Computed values

Task: estimate the r2SCAN meta-GGA result for Bi7SnSi5O20(AsO4) (P1, No. 1).
Answer: hole self-trapping energy 1.01 eV and self-trapped hole level depth 2.07 eV

Task: estimate the r2SCAN meta-GGA result for Fe4B (P-42_1c, No. 114).
Answer: bulk elastic modulus 179 GPa
As measured, Fe4B (amorphous) has a bulk modulus of 141 GPa (298 K, derived from measured elastic constants).

Task: estimate the r2SCAN+rVV10 result for a neutral Te vacancy in Ag2In2Te3S (C2, No. 5) (Te-rich limit).
Answer: ΔEf 2.02 eV

Q: What does r2SCAN meta-GGA give for Li3NbO4 (I-42m, No. 121)?
A: The atomic volume is 11.3 Å3/atom.
In the lab, Li3NbO4 (C2/m) shows a volume of 9.39 Å³/atom (20 K, diffraction).

Task: estimate the r2SCAN meta-GGA result for Tl2BiO(BO3) (P-1, No. 2).
Answer: atomic volume 18.7 Å3/atom

Q: What does r2SCAN meta-GGA give for NaLi2TaO4 (C2/c)?
A: The ΔHf is -2.63 eV/atom.

Task: estimate the r2SCAN+rVV10 result for α-SnSe (Pnma).
Answer: shear elastic modulus 19 GPa and Young's modulus 48 GPa
When it is measured, the shear modulus is 16 GPa (α) and the Young's modulus is 39 GPa (α).

Task: estimate the r2SCAN meta-GGA result for the (120) surface of CaNbO3 (Pnma).
Answer: work function Φ 2.51 eV

Q: What does r2SCAN, against HSE06's band edges give for O vacancy in Li17In21O40 (Cm)?
A: The thermal ionisation energy of the V_O donor to the conduction band is 0.57 eV and the depth of the defect's deepest level from the nearer band edge is 0.57 eV.

Task: estimate the r2SCAN meta-GGA result for U3Ni3Bi4 (I-43d, No. 220).
Answer: magnetic moment 0.00 μ_B/atom

Q: What does r2SCAN meta-GGA give for the (001) surface of Ba3ZrTi2N6 (Pmmn)?
A: The r2SCAN E_ads(CH4, molecular) is -0.12 eV.

Q: What does r2SCAN meta-GGA give for hexagonal Al4SiC4?
A: The decomposition energy (negative if stable) is 51 meV atom⁻¹ and the E_coh is 5.69 eV/atom.

Task: estimate the r2SCAN meta-GGA result for a (111) slab of Ti3Co2BeO (Fd-3m, No. 227).
Answer: surface energy per unit area 2.22 J/m^2

Task: estimate the G0W0 with spin-orbit coupling result for Mg2HgCdSe4 (I-42m, No. 121).
Answer: computed band-gap energy 2.28 eV

Q: What does r2SCAN meta-GGA give for Ni2Pd2Pt5 (I4/mmm, No. 139)?
A: The D_calc is 16.89 g/cm3, the decomposition energy (negative if stable) is 30 meV atom⁻¹, the E_coh is 5.18 eV/atom and the DOS at EF is 1.03 per eV per atom.

Task: estimate the HSE06 hybrid DFT result for CsTiTaO5 (Pnma, No. 62).
Answer: magnetic moment 0.00 μ_B/atom

Q: What does r2SCAN meta-GGA give for Sc6V24C25 (C2/m, No. 12)?
A: The magnetic moment is 0.00 μ_B/atom.

Task: estimate the r2SCAN+U result for Ni5Al6O8(AsO4)4 (C2/m) (remark: the magnetic order is undecided).
Answer: magnetic moment 0.05 μ_B/atom

Q: What does r2SCAN+U give for a (100) slab of TlFe7Mo12O48 (P1, No. 1) (on: cation)?
A: The E_ads (H2O, metal/metalloid ion site) is -0.97 eV, the E_ads (NH3, metal/metalloid ion site) is -1.40 eV and the cation-site adsorption energy of H2O relative to that of NH3 is 0.43 eV.

Task: estimate the HSE06 hybrid DFT result for PbF2 (P4_2/mnm, No. 136).
Answer: atomic volume 20.8 Å3/atom
Experimentally, PbF2 (Fm-3m) has a volume of 18.02 Å³/atom (diffraction).

Q: What does RPBE give for a (10-12) slab of Sc2Co3Ga (P-3m1, No. 164)?
A: The RPBE molecular adsorption energy of N2 is -1.06 eV.

Task: estimate the r2SCAN+rVV10 result for a (101) slab of La5Zn3P3O5Br2 (P4/nmm, No. 129) (remark: perhaps lowered by a distortion).
Answer: surface energy per unit area 1.08 J/m^2

Q: What does r2SCAN+rVV10 give for a (010) slab of BaSc4Ru2Sb (Cmcm, No. 63)?
A: The work function Φ is 2.10 eV.

Q: What does HSE06 hybrid DFT give for a neutral O vacancy in pyrochlore Y2Ge2O7 (Fd-3m, No. 227)?
A: The ΔM_tot per vacancy is 0.00 μ_B.